Simulation summary

monoclinic ordered Ga₀.₆₂₅Al₀.₃₇₅P₀.₂₅As₀.₇₅ in #6, neutral vacancy on the gallium sublattice (V_Ga) (site 2 of 5), calculated in a cell of 32 atoms by HSE06 -> calculated maximum gap around the Fermi energy 1.289 eV, calculated HOMO-LUMO energy gap ΔE_HL 0.000 eV
pyrite-type stannic oxide, lutetium replacing tin (Lu_Sn), substitution level 1/8 by LDA -> calculated maximum gap around the Fermi energy 1.330 eV, calculated HOMO-LUMO energy gap ΔE_HL 0.000 eV; vs observed: undoped SnO2 (phase not stated): band gap 3.6 eV (bulk, approximate)
Hf2ZrNi4Sb4 in I-42m by HSE06 -> calculated maximum gap around the Fermi energy 0.872 eV, calculated HOMO-LUMO energy gap ΔE_HL 0.872 eV
hexagonal sodium calcium aluminum arsenide (Na₃Ca₃AlAs₄) in #186, phosphorus replacing arsenic (P_As) (4-fold site), substitution level 1/16 by HSE06 -> calculated maximum gap around the Fermi energy 1.654 eV, calculated HOMO-LUMO energy gap ΔE_HL 1.654 eV
monoclinic sodium strontium ruthenium oxide (NaSr₂RuO₆) in #14, neutral vacancy on the ruthenium sublattice (V_Ru), calculated in a cell of 40 atoms by HISS (remark: doubtful) -> calculated maximum gap around the Fermi energy 1.335 eV, calculated HOMO-LUMO energy gap ΔE_HL 1.335 eV, total spin moment per cell 4 Bohr magnetons, largest single-site spin moment (m_max) 0.946 Bohr magnetons
tavorite LiFeSO₄F, tellurium replacing sulfur (Te_S), substitution level 1/4 by HSE06 -> calculated maximum gap around the Fermi energy 1.173 eV, calculated HOMO-LUMO energy gap ΔE_HL 1.049 eV, total spin moment per cell 2 Bohr magnetons, largest single-site spin moment (m_max) 4.058 Bohr magnetons
K2NiF4-type Ba₂ZrO₄, hafnium replacing barium (Hf_Ba), substitution level 1/10 by HSE06 (remark: doubtful: the moment doesn't fit the electron count, so bands are partly filled on this k-mesh) -> calculated maximum gap around the Fermi energy 4.603 eV, calculated HOMO-LUMO energy gap ΔE_HL 0.000 eV, total spin moment per cell 1.5 Bohr magnetons, largest single-site spin moment (m_max) 0.125 Bohr magnetons
tetragonal ZrOTe in #129 by DD-RSH-CAM -> calculated maximum gap around the Fermi energy 1.317 eV, calculated HOMO-LUMO energy gap ΔE_HL 1.317 eV
trigonal In₂AlPAs₂ in #156, silicon replacing arsenic (Si_As) (site 3 of 4), substitution level 1/16 by MS-B86bl (remark: doubtful: the moment doesn't fit the electron count, so bands are partly filled on this k-mesh) -> calculated maximum gap around the Fermi energy 0.443 eV, calculated HOMO-LUMO energy gap ΔE_HL 0.000 eV
hexagonal beryllium lanthanum aluminum sulfide (BeLa₃AlS₇) in #173, germanium replacing aluminum (Ge_Al), substitution level 1/4 by PBEsol -> calculated maximum gap around the Fermi energy 1.568 eV, calculated HOMO-LUMO energy gap ΔE_HL 0.039 eV
cubic caesium cadmium chloride, lead replacing cadmium (Pb_Cd), substitution level 1/8 by vdW-DF3-opt2 -> calculated maximum gap around the Fermi energy 2.544 eV, calculated HOMO-LUMO energy gap ΔE_HL 2.544 eV; vs observed: undoped CsCdCl3 (P63/mmc): optical gap 4.75 eV (optical absorption)
Al3PSb2 in Pm, neutral Sb vacancy (site 2 of 4), 48-atom cell by HSE06 -> calculated maximum gap around the Fermi energy 0.719 eV, calculated HOMO-LUMO energy gap ΔE_HL 0.000 eV
trigonal Cd₂HgSeTe₂ in #156, neutral vacancy on the tellurium sublattice (V_Te) (site 3 of 4), calculated in a cell of 36 atoms by M05-2X -> calculated maximum gap around the Fermi energy 3.343 eV, calculated HOMO-LUMO energy gap ΔE_HL 3.343 eV
Pb3O4 in P42/mbc, Mo substituting for Pb (3-fold site), 1 in 12 by PBEsol -> calculated maximum gap around the Fermi energy 1.095 eV, calculated HOMO-LUMO energy gap ΔE_HL 1.095 eV; vs observed: undoped Pb3O4 (red lead, P42/mbc): band gap 2.14 eV
zinc-blende aluminum arsenide in #216, neutral vacancy on the aluminum sublattice (V_Al), calculated in a cell of 54 atoms by HSEsol -> calculated maximum gap around the Fermi energy 0.904 eV, largest single-site spin moment (m_max) 0.304 Bohr magnetons; vs observed: undoped AlAs (F-43m): band gap 2.16 eV
rhombohedral barium iron oxide (Ba₃FeO₄) in #167, neutral argon interstitial (Arᵢ), calculated in a cell of 32 atoms by r2SCAN+rVV10 -> calculated maximum gap around the Fermi energy 1.432 eV, calculated HOMO-LUMO energy gap ΔE_HL 1.432 eV
trigonal tin bismuth sulfide (SnBi₄S₇) in #164, phosphorus replacing sulfur (P_S) (site 2 of 4), substitution level 1/21 by r2SCAN0 (remark: doubtful) -> calculated maximum gap around the Fermi energy 1.036 eV
tetragonal strontium titanium oxide (Sr₄Ti₃O₁₀) in #139, bromine replacing oxygen (Br_O) (site 1 of 4), 10% Br doping by HSE06 (remark: doubtful) -> calculated maximum gap around the Fermi energy 2.111 eV; vs observed: Sr4Ti3O10 (I4/mmm): band gap 3.39 eV (film, 49.3 nm, in the basal plane, ellipsometry and reflectivity)
titania-II, scandium replacing titanium (Sc_Ti), substitution level 1/16 by HSE06 -> calculated maximum gap around the Fermi energy 4.139 eV, calculated HOMO-LUMO energy gap ΔE_HL 0.000 eV; vs observed: TiO2 (Pbcn): optical gap 3.18 eV (nanostructure, roughly, taken as an indirect gap, at an unstated temperature, by EELS and diffuse reflectance, on a nanocrystalline powder)
monoclinic tin zirconium bromide (SnZrBr₆) in #12, indium replacing tin (In_Sn), substitution level 1/4 by DD-RSH-CAM (remark: doubtful) -> calculated maximum gap around the Fermi energy 1.145 eV
tetragonal silver copper aluminum sulfide (AgCuAl₂S₄) in #121, gallium replacing aluminum (Ga_Al), substitution level 1/8 by N12 -> calculated maximum gap around the Fermi energy 1.599 eV, calculated HOMO-LUMO energy gap ΔE_HL 1.599 eV
double perovskite lanthanum zinc titanate by MS0 -> calculated maximum gap around the Fermi energy 3.578 eV, calculated HOMO-LUMO energy gap ΔE_HL 3.578 eV; vs observed: band gap 3.9 eV (powder, diffuse reflectance)
tetragonal CuGa₃As₂Te₂ in #115, sulfur replacing arsenic (S_As), substitution level 1/8 by HSE06 -> calculated maximum gap around the Fermi energy 0.606 eV, calculated HOMO-LUMO energy gap ΔE_HL 0.000 eV
α-zinc orthovanadate, bismuth replacing vanadium (Bi_V), substitution level 1/4 by SCAN+rVV10 -> calculated maximum gap around the Fermi energy 1.297 eV, calculated HOMO-LUMO energy gap ΔE_HL 1.297 eV; vs observed: undoped Zn3V2O8 (Cmce): band gap 2.96 eV (powder, UV-vis absorption edge with integrating sphere)